First-principles data

optB88-vdW predicts that PtS$_2$ (space group P6$_3$/mmc) has an atomic volume of 18.8 A^3/atom. In experiments on PtS2 (P-3m1), the volume is 18.26 Å³/atom (diffraction).
r²SCAN gives GaAlS$_3$ (space group R-3) an atomic volume of 17.7 A^3/atom.
PBEsol predicts that Ag$_2$ZrWO$_6$ (space group R-3) has an atomic volume of 12.2 A^3/atom.
PBE gives GeSi$_5$ (space group P3m1) (at 1 GPa) an atomic volume of 20.7 A^3/atom.
GFN1-xTB (tight binding) predicts that β-Cu$_2$HgI$_4$ (space group I-42m) has an atomic volume of 33.5 A^3/atom. Experiment gives it a volume of 32.45 Å³/atom (diffraction).
SevenNet-0+D3(BJ) (machine-learned potential) predicts that Ga$_4$AsSb$_3$ (space group Amm2) (+0.5% uniaxial strain along [010]) has an atomic volume of 27.2 A^3/atom.
PBEsol predicts that CaHfB4C4 (space group P4/m) has an atomic volume of 9.3 A^3/atom.
r²SCAN predicts that zincblende BeS (-0.75% uniaxial strain along [001]) has an atomic volume of 14.4 A^3/atom.
PET-OMat-S (machine-learned potential) predicts that CrWN$_2$ (space group P-6m2) (remark: not the ground state) has an atomic volume of 9.6 A^3/atom.
Stillinger-Weber (force field) predicts that Hg$_2$SeTe (space group P-4m2) has an atomic volume of 30.8 A^3/atom.
PET-OMat-S (machine-learned potential) gives NiHgZn$_2$ (space group P4/mmm) an atomic volume of 15.9 A^3/atom.
LDA gives Re$_2$STe$_3$ (space group P-3m1) an atomic volume of 21.1 A^3/atom.
PBE gives MgZn$_4$S$_5$ (space group R3m) an atomic volume of 20.7 A^3/atom.
LDA gives TaNbBi2 (space group Cm) an atomic volume of 21.8 A^3/atom.
r²SCAN predicts that InAl$_2$Sb$_3$ (space group I-4m2) has an atomic volume of 31.3 A^3/atom.
PET-MAD-S 1.6 (machine-learned potential) gives In$_5$P$_3$As$_2$ (space group I-4m2) an atomic volume of 26.8 A^3/atom.
PET-MAD-S 1.6 (machine-learned potential) predicts that CsHg4As3 (space group P4/mmm) (remark: doubtful: it relaxed to a cell whose proportions differ from the given one's by over 8%) has an atomic volume of 28.9 A^3/atom.
PET-OMAD-S (machine-learned potential) predicts that CaSc$_2$ZrO$_6$ (space group I-42m) (at 5 GPa) has an atomic volume of 11.6 A^3/atom.
PBE gives ScInN$_2$ (space group R-3m) (+2% biaxial strain in the (10-10) plane) an atomic volume of 12.8 A^3/atom.
GFN1-xTB (tight binding) gives MoSSe (space group P-6m2) (remark: doubtful: it relaxed to a cell whose proportions differ from the given one's by over 8%) an atomic volume of 19.0 A^3/atom.
PET-OMat-S+D3(BJ) (machine-learned potential) gives BaMg$_2$P$_2$ (space group P-3m1) an atomic volume of 24.5 A^3/atom.
EAM (force field) predicts that Au (space group Fm-3m) (at 16 GPa) has an atomic volume of 16.4 A^3/atom. In the lab, Au (Fm-3m) at ambient pressure shows a volume of 16.88 Å³/atom (293 K, diffraction).
PET-OMat-S (machine-learned potential) gives CaCu5-type LaCo$_5$ an atomic volume of 14.5 A^3/atom. As measured, LaCo5 (P6/mmm) has a volume of 14.96 Å³/atom (diffraction).
MACE-MPA-0 (machine-learned potential) predicts that TaNbW2 (space group P2/m) (-2% biaxial strain in the (001) plane) has an atomic volume of 16.8 A^3/atom.